First-principles data

CuGeSb2Te5 in P3m1, No. 156, -1.5% uniaxial strain along [1-100], other dimensions held; vdW-DF-C09; theoretical E_gap: 0.0 eV
NbWSe3Te in P3m1, -1% uniaxial strain along [1-100]; r2SCAN+D3(BJ); average DOS within approximately ±0.2 eV of the Fermi level: 0.523 states/eV per atom; elastic strain energy: 1.078 meV per atom; uniaxial stress σ (positive in tension): -1.481 GPa
NiCo2S4 (nickel cobalt sulphide) in C2/m, No. 12; PET-OMat-S (machine-learned potential); bulk modulus: 108 GPa
GaSbTe3, nanosheet; DFT (PBE); nearest-neighbor distance averaged over all atoms: 2.889 Å; thickness d from the bottommost to the topmost atom: 7.269 Å; lattice parameter along the a axis: 4.098 Å; unit-cell edge length b: 7.271 Å; mean distance between the gallium site and the 6 closest atoms: 2.930 Å
MoCrS2Se2 in P3m1, No. 156, -2.4% biaxial strain in the (0001) plane; HSE03; theoretical lowest direct band-gap energy E_dir: 1.129 eV
ZrGe3O8 in C222, No. 21, -0.5% biaxial strain in the (001) plane; DFT (PBE); directional harmonic mean hole mass ⟨1/mh*⟩⁻¹: 2.688 m0; elastic strain energy: 0.495 meV per atom; average in-plane stress (σxx + σyy)/2 (tensile > 0): -1.118 GPa
LiNbO3 in C2/m; HSE06@PBE; theoretical E_gap: 5.5 eV; vs lab value: LiNbO3 (R3c): band gap 4.0 eV (approximate)
Y2HfTiO7 in Cm; SevenNet-l3i5+D3(BJ) (machine-learned potential); V/N: 16 Å³/atom
Ga3PAs2 in Cc, No. 9, +2.25% biaxial strain in the (010) plane; GLLB-SC; conduction-band effective mass: 0.06 m0
Ga2AlAs3 in Imm2, No. 44, +2% biaxial strain in the (001) plane; PET-OMAD-S+D3(BJ) (machine-learned potential); elastic strain energy: 5.244 meV per atom; average in-plane stress (σxx + σyy)/2 (tensile > 0): 1.854 GPa
ZrGe2 (zirconium digermanide) in Cmcm, No. 63, +2.4% uniaxial strain along [100]; DFT (PBEsol); V/N: 18 Å³/atom; vs lab value: unstrained ZrGe2 (Cmcm): volume 17.78 Å³/atom (diffraction)
Cu2Se in Cmcm; SevenNet-l3i5 (machine-learned potential); V/N: 18 Å³/atom; vs lab value: Cu2Se (F-43m): volume 16.60 Å³/atom (diffraction)
ScAlN2 in P4/mmm, No. 123; PET-OMat-S (machine-learned potential) (remark: without LO-TO splitting); highest phonon wavenumber at q = 0 (without LO–TO splitting): 630 cm^-1
Au3Ag2In2Sn2 in Imm2, -1.5% biaxial strain in the (100) plane; PW91; average DOS within approximately ±0.2 eV of the Fermi level: 0.359 states/eV per atom
CdZnCl4, nanosheet, on the lattice of MgZnCl4; HSE06 hybrid DFT; theoretical E_gap: 5.8 eV
TaNbN2 in P-6, No. 174; r2SCAN meta-GGA; V/N: 11 Å³/atom